Calculated properties

## BiSbAsP (P1)
MS-PBEl results
remark: doubtful: it includes the strain energy of another functional's geometry
mixing energy relative to BiSbAs2 and BiSbP2 in the Pm structure: 2.783 meV per atom

## VMoO5 (P4/n)
AK13 results
largest local magnetic moment (spin contribution): 1.061 μ_B
experiment: ordered moment 0.41 μB (for V, 2 K, neutron powder diffraction)

## Ni3Sb (Pm-3n), Bi substituting for Sb, 1 in 8
vdW-DF results
density of states within about 0.4 eV of the Fermi energy: 1.201 states/eV per atom

## La5Ru2Ga (Fmmm), calcium-on-lanthanum substitution (site 1 of 3), 1 in 20
MS-B86bl results
density of states within about 0.4 eV of the Fermi energy: 0.851 states/eV per atom